With optB86b-vdW, we obtain for Ta2CSi [R-3m, no. 166] a density of states within about 0.2 eV of the Fermi level of 0.646 states/eV per atom and a mean Fermi velocity of 5.241 10⁵ m/s.
Calculations on ordered In0.8Al0.2P0.4Sb0.6 [Imm2, no. 44] with LDA yield a calculated band gap of 0.0 eV.
With MEAM (force field), we obtain for Pd4Ni3 [R-3m] a lowest optical phonon at the zone centre (negative if imaginary) of 46.40 cm⁻¹.
Calculations on wurtzite gallium monoarsenide [P63mc, no. 186] (uniaxial strain ∥ [0001]: +1.2%) with PBEsol (remark: without LO-TO splitting) yield a highest zone-center phonon frequency of 263 cm⁻¹. Measurements on GaAs (P63mc) find a highest zone-centre phonon of 267 cm⁻¹ (nanostructure, Raman scattering at room temperature).
Calculations on W2MoSi6 [C222] (-1.5% uniaxial strain along [001]) with r²SCAN+rVV10 yield a volume of 13 Å³ per atom.
Calculations on NaSbO3 [Pm-3m] with r²SCAN yield a shear modulus (Hill average) of 120.5 GPa, a Young's modulus (Hill average) of 295.9 GPa, an elastic constant C11 of 410.9 GPa, an elastic constant C12 of 66.29 GPa and an elastic constant C44 of 94.54 GPa.
Calculations on TaMoS4 [P-6m2, no. 187] (+2% (0001) biaxial strain) with r²SCAN yield a calculated band gap of 0.0 eV.
With PET-OMAD-S (machine-learned potential), we obtain for SnHfN2 [Ima2] a bulk modulus of 84 GPa.
Calculations on SrCeO3 (strontium cerium oxide) [P3m1, no. 156] with PBEsol+U yield a lowest optical phonon at the zone centre (negative if imaginary) of 113.2 cm⁻¹.
With PBE, we obtain for CaReH9 [P63/mmc, no. 194] a formation energy of -0.2 eV per atom.
Calculations on PbSb2O6 [P-31m] (+0.8% biaxial strain in the (10-10) plane) with r²SCAN yield a lowest optical phonon at the zone centre (negative if imaginary) of 67.57 cm⁻¹, a mean electronic relative permittivity of 4.066 and a long-wavelength refractive index (mean over directions) of 2.017. When unstrained PbSb2O6 (P-31m) is measured, the refractive index is 2.092 (at 589 nm, in the basal plane, immersion in Cargille liquids).
With PET-OMat-S (machine-learned potential), we obtain for a nanosheet of PtSe2 (platinum(IV) selenide) (remark: without LO-TO splitting) a highest zone-center phonon frequency of 222 cm⁻¹.
With PET-OMat-S (machine-learned potential), we obtain for TiAl [R-3m] a volume of 17 Å³ per atom.
Calculations on ordered TlCdCl1.5I1.5 [P-4m2, no. 115] with PBE yield a calculated band gap of 0.8 eV.
Calculations on ordered GaP0.5Sb0.5 [P-4m2, no. 115] with PBE yield a density of 4.818 g/cm³, a mean distance to the nearest neighbour of 2.496 Å, a lattice constant a of 4.141 Å, a lattice constant c of 5.872 Å and a mean distance from the Ga site to its 4 nearest neighbours of 2.541 Å.
Calculations on BaMnZn2 [P4/mmm] (no spin) with PBEsol yield a density of states within about 0.4 eV of the Fermi level of 1.501 states/eV per atom and an energy relative to the ferromagnetic start of 937.4 meV per Mn atom.
Calculations on Na3As-type trilithium phosphide (+1% (11-20) biaxial strain) with PBE yield a lattice constant a of 4.275 Å, a lattice constant c of 7.659 Å, a density of 1.429 g/cm³, a mean distance to the nearest neighbour of 2.499 Å, a shortest distance from Li to its first shell of neighbours of 2.455 Å and a longest distance from Li to its first shell of neighbours of 2.797 Å. In experiments on unstrained Li3P (Na3As type, P63/mmc), a = 4.264, c = 7.579 Å and the density is 1.43 g/cm³ (298 K).
Calculations on LaY2 [P-6m2, no. 187] with PBEsol yield a density of states within about 0.2 eV of the Fermi level of 1.822 states/eV per atom.
With r²SCAN, we obtain for TaVMoO8 [Cm, no. 8] (at p = 5 GPa) a hole mass (harmonic mean over directions) of 2.121 m_e.
Calculations on Ag3Cl2Br [P-6m2, no. 187] with PBE (remark: doubtful) yield a mean electronic relative permittivity of 5.221.
With PET-OMat-S (machine-learned potential), we obtain for WNi [R-3m, no. 166] an elastic constant C11 of 259.9 GPa, an elastic constant C12 of 256.2 GPa, an elastic constant C13 of 131.2 GPa, an elastic constant C33 of 391.3 GPa and an elastic constant C44 of 67.30 GPa.
Calculations on NaLaTi2O6 (sodium lanthanum titanate) [Imm2, no. 44] with MACE-MPA-0 (machine-learned potential) yield a formation energy of -3.2 eV per atom.
With LDA, we obtain for GaB2N2As [Cm, no. 8] (-1.2% (001) biaxial strain) an energy relative to the unstrained cell of 3.527 meV/atom and a mean in-plane stress, positive in tension of -4.436 GPa.
Calculations on ErRuNiSi2 [I-4m2, no. 119] with MACE-MPA-0 (machine-learned potential) yield a formation energy of -0.9 eV per atom.
Calculations on BiSbTe3 [R3m] with PBE+D3(BJ) yield a volume of 33 Å³ per atom.
With SevenNet-l3i5 (machine-learned potential), we obtain for CoCuGaSb [Pmc21, no. 26] a lowest optical phonon at the zone centre (negative if imaginary) of 69.25 cm⁻¹.
Calculations on a nanosheet of VS2 (vanadium(IV) sulfide) (biaxially strained in plane by +2%) with PBE yield a net magnetic moment of 0.3 μB per atom.
With PBE, we obtain for fcc cobalt metal (at p = 20 GPa) a density of states within about 0.2 eV of the Fermi level of 1.102 states/eV per atom, a mean Fermi velocity of 3.839 10⁵ m/s, a spin polarisation near the Fermi level of -73.57 %, a largest spin moment on one atom of 1.599 μB, a Drude plasma energy (mean over directions) of 7.678 eV and a resistivity times mean free path, ρλ (mean over directions) of 4.357 10⁻¹⁶ Ω m². Experiment gives Co (P63/mmc) a product of resistivity and mean free path of 12.2 10⁻¹⁶ Ω m² (film, by Fuchs' model, Fuchs-Sondheimer fit of resistivity against thickness). Experiment gives Co (P63/mmc) at ambient pressure a plasma energy of 3.97 eV (Drude fit by eye to infrared optical constants). Experiment gives Co (cubic close-packed (fcc), nanocrystalline, Fm-3m) an ordered moment of 1.8 μB (film, 21.6 nm, for Co, 300 K, SQUID magnetometry).
With PET-OMat-S (machine-learned potential), we obtain for YbSnWO6 [P4mm, no. 99] a volume of 14 Å³ per atom.
With PBE+U, we obtain for Rb2Ti3CrO9 [C2/m, no. 12] a volume of 14 Å³ per atom.
With PBE, we obtain for ordered Ge2.5Sn0.5N4 [Pm, no. 6] (+1% (100) biaxial strain) a mean electron effective mass of 0.19 electron masses.
With PBEsol, we obtain for LiBS2 (lithium metathioborate) [R3m, no. 160] (using the LiBSe2 cell parameters) a lowest optical phonon at the zone centre (negative if imaginary) of 37.45 cm⁻¹.